DFT-r2SCAN run on Hg8SSe7 (space group P3m1) finished: volume = 29.3 Å3/atom
SevenNet-l3i5 (machine-learned potential) run on Li2Al (space group Immm) (remark: doubtful: it relaxed to a cell whose proportions differ from the given one's by over 8%) finished: volume = 15.6 Å3/atom
DFT-HSE06 run on 2H-CuAlO2 (space group P63/mmc) finished: volume = 10.0 Å3/atom; vs experiment: volume = 9.99 Å³/atom (diffraction)
SevenNet-l3i5 (machine-learned potential) run on LaAlSe3 (space group Pm-3m) finished: volume = 24.0 Å3/atom